[PBEsol] Cu2ZnIn2Se3S2 [Cm] (remark: without LO-TO splitting): ω_max(Γ) = 327 cm-1
[HSE06] MgHg2Te3 [Imm2], at 4 GPa (remark: without LO-TO splitting): ω_max(Γ) = 285 cm-1
[HSEsol] cubic VCo [Pm-3m], using the VRu cell parameters (remark: without LO-TO splitting): ω_max(Γ) = 237 cm-1
[SG4] monoclinic Cd2Hg2ZnSe5 [Cm] (remark: without LO-TO splitting): ω_max(Γ) = 210 cm-1
[PET-MAD-S 1.6 (machine-learned potential)] monoclinic In2CuAg [Pm] (remark: without LO-TO splitting): ω_max(Γ) = 160 cm-1
[SevenNet-l3i5 (machine-learned potential)] tetragonal AuCuGa2Se4 [I-4], using the AuCuIn2Se4 cell parameters (remark: without LO-TO splitting): ω_max(Γ) = 176 cm-1
[SevenNet-l3i5 (machine-learned potential)] orthorhombic Pb3Si [Pmma] (remark: doubtful: it relaxed to a cell whose proportions differ from the given one's by over 8%; without LO-TO splitting): ω_max(Γ) = 267 cm-1
[SevenNet-l3i5 (machine-learned potential)] hexagonal Ca4Ta2O9 [P63/m] (remark: without LO-TO splitting): ω_max(Γ) = 791 cm-1
[MACE-MPA-0 (machine-learned potential)] MoIr2Al [P4/mmm] (remark: without LO-TO splitting): ω_max(Γ) = 313 cm-1
[r2SCAN] Cr3MnGa2 [P4mm] (remark: without LO-TO splitting): ω_max(Γ) = 397 cm-1
[r2SCAN] monoclinic Ag2Sc2S3Se [C2], (001) biaxial strain, ε = -2% (remark: without LO-TO splitting): ω_max(Γ) = 355 cm-1
[r2SCAN+D3(BJ)] cubic SiF4 (silicon(IV) fluoride) [I-43m], P = 4 GPa (remark: without LO-TO splitting): ω_max(Γ) = 985 cm-1
[r2SCAN] orthorhombic Fr2CuAgTiS4 [C222] (remark: without LO-TO splitting): ω_max(Γ) = 419 cm-1
[LDA] tetragonal CaGeTe2 [P4/mmm] (remark: without LO-TO splitting): ω_max(Γ) = 213 cm-1
[HSE06+D3] I2Br [C2], +2% uniaxial strain along [010] (remark: doubtful: it relaxed to a cell whose proportions differ from the given one's by over 8%; without LO-TO splitting): ω_max(Γ) = 178 cm-1
[PBEsol] tetragonal LaCuOS (lanthanum copper oxysulfide) [P4/nmm] (remark: without LO-TO splitting): ω_max(Γ) = 464 cm-1
[PBEsol] wurtzite H4NF (remark: without LO-TO splitting): ω_max(Γ) = 3055 cm-1; vs expt.: highest zone-centre phonon = 2876 cm⁻¹ (powder, Raman spectroscopy)
[optPBE-vdW] In3GaAl2N6 [P3m1] (remark: without LO-TO splitting): ω_max(Γ) = 768 cm-1
[PBEsol] tetragonal TiRuRh2 [P4/mmm] (remark: without LO-TO splitting): ω_max(Γ) = 229 cm-1
[rVV10] Bi3AsSe6 [R3m], +2% biaxial strain in the (0001) plane, other dimensions held (remark: without LO-TO splitting): ω_max(Γ) = 180 cm-1
[PET-OMat-S (machine-learned potential)] MgCd4Se2Te3 [R3m] (remark: without LO-TO splitting): ω_max(Γ) = 262 cm-1
[PET-OMat-S (machine-learned potential)] orthorhombic Li4CuPBrCl [Imm2] (remark: without LO-TO splitting): ω_max(Γ) = 506 cm-1
[r2SCAN+D3(BJ)] rhombohedral CuSnS3 [R-3] (remark: without LO-TO splitting): ω_max(Γ) = 352 cm-1
[r2SCAN] rhombohedral MgHfO3 (magnesium hafnate) [R32] (remark: without LO-TO splitting): ω_max(Γ) = 768 cm-1